Computed values

Q: What does hybrid DFT (HSE06) give for a neutral Al-on-Ir antisite (11-fold site) in Ir3Al4 [R-3m] (28-atom cell, Al-rich) (remark: doubtful: it includes the strain energy of another functional's geometry)?
A: The E_form is -1.55 eV.

Task: estimate the PET-OMat-S+D3(BJ) (machine-learned potential) result for a S(W)⁰ center in WSnS4 [P-3m1] (pure-element reservoirs, 48-atom supercell).
Answer: E_form 5.14 eV

Experiment gives Ni (Fm-3m) a mean surface energy of 2.28 J/m² (crystal-vapor).
Q: What does DFT (r2SCAN) give for a Ni(111) slab [Fm-3m] (18.0 Å slab) (remark: doubtful: it includes the strain energy of another functional's geometry)?
A: The specific surface energy is 2.12 J/m².

Task: estimate the DFT (r2SCAN) result for a Sn(Sc)⁰ center in Sc3CoAl3Sn2 [P31m] (supercell of 27 atoms).
Answer: electronic DOS in a window of about ±0.4 eV centered on the Fermi energy 0.407 states/eV per atom

Q: What does WC give for TiMn2Al [Fm-3m] (remark: doubtful)?
A: The electronic DOS in a window of about ±0.2 eV centered on the Fermi energy is 0.578 states/eV per atom, the mean carrier speed at the Fermi energy is 1.700 10⁵ m/s, the spin polarization around the Fermi energy is -87.39 % and the maximum spin magnetic moment on a single atom is 1.812 μ_B.

Task: estimate the DFT (r2SCAN) result for HfZrRuCo [F-43m].
Answer: electronic DOS in a window of about ±0.2 eV centered on the Fermi energy 0.407 states/eV per atom, mean carrier speed at the Fermi energy 4.509 10⁵ m/s, spin polarization around the Fermi energy 56.02 % and maximum spin magnetic moment on a single atom 1.453 μ_B

Q: What does HLE16 give for Sn3Si3N8 [Imm2]?
A: The ⟨ε∞⟩ is 5.914 and the mean long-wavelength refractive index is 2.432.

Task: estimate the hybrid DFT (HSE06) result for a Va(La)⁰ center in LaY2AlC [P4/mmm] (pure-element reservoirs, 40-atom supercell) (remark: doubtful: it includes the strain energy of another functional's geometry).
Answer: E_form 3.94 eV

Task: estimate the DFT (r2SCAN) result for Ge2SiN4 [I-42d].
Answer: lattice parameter a 6.728 angstrom and lattice parameter c 6.610 angstrom

Measurements on BaS2 (C2/c) find a volume of 29.04 Å³/atom (diffraction).
Task: estimate the DFT (PBEsol) result for BaS2 [C2/c].
Answer: volume 28.5 Å³ per atom

Q: What does DFT (PBEsol) give for HfCoGe2 [P4/nmm]?
A: The volume is 15.3 Å³ per atom.

Task: estimate the vdW-DF-cx result for a MnSb2(111) slab [Pa-3] (7.5 Å slab).
Answer: magnetic moment per atom 1.01 Bohr magnetons per atom

Task: estimate the PET-OMAD-S (machine-learned potential) result for TiRuAgAl [I-4m2].
Answer: lowest zone-centre optic mode frequency (negative when imaginary) 124.8 cm^-1

Task: estimate the DFT (r2SCAN) result for a La(Ba) center (13-fold site) in Ba5GaSi2 [Fmmm] (on 1 of 20 sublattice sites).
Answer: electronic DOS in a window of about ±0.4 eV centered on the Fermi energy 0.786 states/eV per atom

Q: What does hybrid DFT (HSE06) give for ZnAg2SiS4 [Fmm2]?
A: The median optical transition energy E_med is 7.410 eV.

Q: What does DFT (PBEsol) give for Sc3Pd2Zn3 [P-62m]?
A: The calculated bandgap is 0.00 eV.

Q: What does DFT (r2SCAN) give for Zr3Se4Te2 [C2/m] (remark: doubtful: the gap is so narrow that the bands may be crossed or inverted)?
A: The calculated min. direct gap is 0.373 eV.

Task: estimate the hybrid DFT (HSE06) result for Te substituting for Sb (next to 3 Al and 1 Ga) in Ga3Al5As6Sb2 [Cm] (1 in 6) (remark: doubtful).
Answer: calculated largest Eg near the Fermi energy 0.966 eV

Q: What does DFT (PBEsol) give for RbSrCl3 [P4/mbm]?
A: The ΔHf is -2.32 eV/atom.

Task: estimate the DFT (r2SCAN) result for Hf5CN4 [C2/m].
Answer: lattice parameter a 10.67 angstrom, unit cell dimension b 3.217 angstrom, lattice parameter c 7.886 angstrom, mass density 13.54 g/cm^3, average nearest-neighbour interatomic distance 2.244 angstrom and interaxial angle β in the conventional cell 119.5 deg

Q: What does DFT (r2SCAN) give for a C(As) center (3-fold site) in As2Se3 [C2/m] (on 1 of 12 sublattice sites) (remark: doubtful: it includes the strain energy of another functional's geometry)?
A: The substitution energy E_sub is 3.09 eV.

Task: estimate the DFT (r2SCAN) result for a La3P2S(11-20) slab [P-3m1] (6.3 Å slab).
Answer: calculated bandgap 0.00 eV

Task: estimate the r2SCAN+rVV10+SOC result for a Pt3Pd2Zn4(10-11) slab [P-3m1] (10.1 Å slab).
Answer: workfunction 4.56 eV

Task: estimate the HSE12s result for a (001) slab of La3Ag2Al4 (roughly 8 angstroms thick, using the ordered phase's crystallographic axes, outermost aluminum atoms replaced by zinc).
Answer: electronic DOS in a window of about ±0.2 eV centered on the Fermi energy 0.720 states/eV per atom